Simulation summary

Within r2SCAN, Mo2Nb (space group P-3m1, No. 164) ((0001) biaxial strain, ε = +1.2%) is found to have an out-of-plane strain ε⊥ for the (0001) orientation of -1.277 %.
Within revPBE, GeSi2N4 (space group P21/m, No. 11) ((010) plane strained biaxially by +1%, remaining dimensions unchanged) is found to have a theoretical minimum vertical band gap of 3.701 eV.
Within PBE, CsCl-type AlFe is found to have a V/N of 11.9 Å3/atom. In the lab, it shows a volume of 12.32 Å³/atom (diffraction).
ordered Ge0.25Si0.75 (space group Cm, No. 8) was studied in PBEsol, where its V/N equals 20.8 Å3/atom.
Within LDA, Sc2GeSiO7 (space group Cm, No. 8) (P = 4 GPa) is found to have a theoretical Eg of 4.37 eV.
ordered WS0.5Se1.5 (space group C2/m, No. 12) ((100) biaxial strain, ε = +1%) was studied in r2SCAN+D3(BJ), where its total energy per atom referenced to zero strain equals 3.000 meV/atom and its avg. in-plane stress (+ = tension) equals 2.466 GPa.
Hf2As2S (space group P-3m1) was studied in PBEsol, where its lowest q = 0 optical phonon frequency ν_opt (minus sign if imaginary) equals 41.73 cm^-1.
Li6O2ClBr (space group P4/mmm) was studied in PBEsol+D3(BJ), where its theoretical minimum vertical band gap equals 4.688 eV.
ordered Hf0.75Zr0.25O2 (space group Pmm2, No. 25) ((010) biaxial strain, ε = +3%) was studied in LDA, where its theoretical minimum vertical band gap equals 4.319 eV.
A sheet of WTe2 was studied in PBEsol, where its theoretical Eg equals 1.22 eV.
Within SevenNet-l3i5 (machine-learned potential), wurtzite AlN (space group P63mc) (remark: without LO-TO splitting) is found to have an ω_max(Γ) of 729 cm^-1. Experiment gives AlN (F-43m) a highest zone-centre phonon of 646 cm⁻¹ (film, infrared spectroscopic ellipsometry).
Within r2SCAN+SOC, a 2D sheet of In2Te3 (cell parameters taken from Sb2Te3) is found to have a vacuum work function of 5.58 eV.
Within PBEsol, a 2D sheet of ZrSe2 is found to have a mean nearest-neighbour distance of 2.675 Å, a thickness between the outermost atoms of 3.155 Å, a cell parameter a of 3.741 Å and a ⟨dNN⟩ (Zr site, 6-fold coordination) of 2.675 Å.
Within PET-OMAD-S (machine-learned potential), Y2InGaO6 (space group P-6m2) (+3% biaxial strain in the (0001) plane) is found to have a total energy per atom referenced to zero strain of 14.54 meV/atom and an avg. in-plane stress (+ = tension) of 5.521 GPa.
Sn6Ge2SSe5Te2 (space group Pm) was studied in r2SCAN, where its theoretical minimum vertical band gap equals 1.062 eV.
Within PET-OMAD-S (machine-learned potential), TlSe-type In0.5Ga0.5Se ((100) plane strained biaxially by -4.5%, remaining dimensions unchanged) is found to have a total energy per atom referenced to zero strain of 30.12 meV/atom and an avg. in-plane stress (+ = tension) of -4.963 GPa.
Within BLYP, C54 TiSi2 (space group Fddd, No. 70) ((001) plane strained biaxially by +2%, remaining dimensions unchanged) is found to have a near-Fermi-level density of states (DOS, window half-width ≈ 0.2 eV) of 0.385 states/eV per atom, a total energy per atom referenced to zero strain of 9.123 meV/atom and an avg. in-plane stress (+ = tension) of 4.496 GPa.
Within PBE+D3(BJ), W2Ta2S5Te3 (space group Cm, No. 8) is found to have a mass density of 8.639 g/cc, a mean nearest-neighbour distance of 2.509 Å, a cell parameter a of 26.45 Å, a b of 3.260 Å, a c of 5.805 Å and an angle between the a and c axes of the conventional cell of 102.2 deg.
Within PBEsol, Cd4HfCaSb4 (space group P2/m, No. 10) is found to have a ⟨dNN⟩ (Hf site, 8-fold coordination) of 3.011 Å.
B2 NbRu (space group Pm-3m) was studied in PBE, where its V/N equals 16.0 Å3/atom. In the lab, it shows a volume of 16.14 Å³/atom (diffraction).
ScCu2 (space group I4/mmm) (+1.6% biaxial strain in the (001) plane) was studied in LDA, where its V/N equals 14.3 Å3/atom.
Within PW91, BiVSe4 (space group P-6m2) (remark: doubtful: it includes the strain energy of another functional's geometry) is found to have a ΔHf of -0.23 eV per atom.
Al3Ga3In2N8 (space group Pm, No. 6) ((001) biaxial strain, ε = -0.5%) was studied in PBEsol, where its cell parameter a equals 5.572 Å, its b equals 3.218 Å, its c equals 10.63 Å, its mass density equals 5.505 g/cc, its mean nearest-neighbour distance equals 1.932 Å and its minimum first-shell distance around N equals 1.865 Å.
ordered Sn0.5Ge0.5Te2 (space group P-3m1, No. 164) was studied in r2SCAN+rVV10, where its mass density equals 6.697 g/cc, its mean nearest-neighbour distance equals 2.964 Å, its cell parameter a equals 4.214 Å, its c equals 11.32 Å and its ⟨dNN⟩ (Te site, 3-fold coordination) equals 2.964 Å.